First-principles data

NaBaTiBiO6 (F-43m, cubic)
functional: AM05
volume: 13.3 Å³/atom

hexagonal MoP, biaxial ε_∥ = -1%, (0001) plane
functional: PBEsol
volume: 14.0 Å³/atom
measured: unstrained MoP (P-6m2): volume 14.35 Å³/atom (diffraction)